{"formula": "Fe2Pt6B", "sg": "#225", "xc": "DFT-r2SCAN", "total DOS at the Fermi energy calculated with SOC [per eV per atom]": 0.32, "SOC-corrected cohesive energy [eV per atom]": 5.37}
{"formula": "hexagonal Y2O2S", "xc": "DFT-HSE06", "computed band-gap energy [eV]": 4.14, "expt.": "band gap 4.8 eV"}